Calculated properties

Formula	Space group	System	expt.	Theory	Volume [Å3/atom]
rhombohedral perovskite BiAlO₃	-	+2.4% uniaxial strain along [11-20]	-	DFT-r2SCAN	11.2
TiNb2CoCu6	P4mm	-	-	DFT-r2SCAN	13.2
LiICl2	P63/mmc	-	-	rSCAN	27.1
Mn₂Al₂Si	P3̄m1, trigonal	-	-	MACE-MPA-0 (machine-learned potential)	14.4
Hf₄ZrS₉Te	P3m1, trigonal	-0.5% biaxial strain in the (0001) plane	-	rev-vdW-DF2	22.7
CaFeSb₂	P4/nmm, tetragonal	at 2 GPa	-	DFT-PBEsol	21.9
ordered Hf₁.₅Zr₀.₅C	Pm, monoclinic	+2% uniaxial strain along [010]	-	SevenNet-l3i5 (machine-learned potential)	17.3
YRh₂GeP	I4mm, tetragonal	-	-	DFT-r2SCAN	16.4
Co₂ZrSi₂	I4/mmm, tetragonal	-3% uniaxial strain along [100]	-	DFT (LDA)	12.7
IrAu5	C2/m	-	-	PET-OMat-S (machine-learned potential)	17.3
VCuAl	P4/nmm	-0.5% biaxial strain in the (100) plane	-	PET-OMAD-S (machine-learned potential)	13.1
Y₄Cu₄Se₃STe₄	Pm, monoclinic	-	-	PET-MAD-S 1.6 (machine-learned potential)	26.3
Fe₂PdNi₅	Pbam, orthorhombic	+1% biaxial strain in the (001) plane	-	EAM (force field)	11.7
HgN₆	P2₁/c, monoclinic	+0.75% biaxial strain in the (100) plane	-	rev-vdW-DF2	16.9
L12 TiPd₃	-	-	volume 13.94 Å³/atom (diffraction)	HISS	14.6
Mg₃Lu₄Al	P4/mmm, tetragonal	-	-	SevenNet-0 (machine-learned potential)	24.9
LaIrRhPt₃	Imma, orthorhombic	-	-	SevenNet-l3i5 (machine-learned potential)	18.7
YGe₂	P6/mmm, hexagonal	-	-	DFT-PBEsol	21.0
TaNbMoS6	Cm	-	-	rev-vdW-DF2	19.2
Fe3NiN4	P-43m	-	-	AM05	9.3
C10H14MgN4O8	P-1	-0.75% biaxial strain in the (001) plane	unstrained C10H14MgN4O8 (P-1): volume 9.69 Å³/atom (293 K, diffraction)	HSE06+D3	9.2
BaCaLi₂Bi₄	Imma, orthorhombic	-	-	PET-OMAD-S (machine-learned potential)	29.0
FeSbTe	P21/c	+0.75% uniaxial strain along [100]	-	DFT-r2SCAN	20.4
Y₂CoNi₄Si₃	P4̄m2, tetragonal	-	-	DFT-PBEsol	14.4
CsRbPdSi2	P3m1	-	-	HSE12	43.6
HfAlPd₆	P4/mmm, tetragonal	-	-	PET-OMat-S (machine-learned potential)	15.5
K₂AuCuSe₂	C2/m, monoclinic	-0.75% biaxial strain in the (010) plane	-	MACE-MPA-0 (machine-learned potential)	32.2
Ti₂RuNiBi₂	I4̄2d, tetragonal	+0.8% biaxial strain in the (001) plane	-	r²SCAN+SOC	19.5
hexagonal-diamond germanium	-	+1.5% biaxial strain in the (11-20) plane	unstrained Ge (Fd-3m): volume 22.64 Å³/atom (298 K, diffraction)	PET-OMAD-S (machine-learned potential)	23.3
Ba₂Ca₄TiO₈	I4/mmm, tetragonal	-	-	DFT-PBEsol	16.1
Ba₂SrY₃Ag₃In₃	Imm2, orthorhombic	-	-	SevenNet-0 (machine-learned potential)	30.5
InB₂NSb₂	P3m1, trigonal	-	-	PET-MAD-S 1.6 (machine-learned potential)	17.6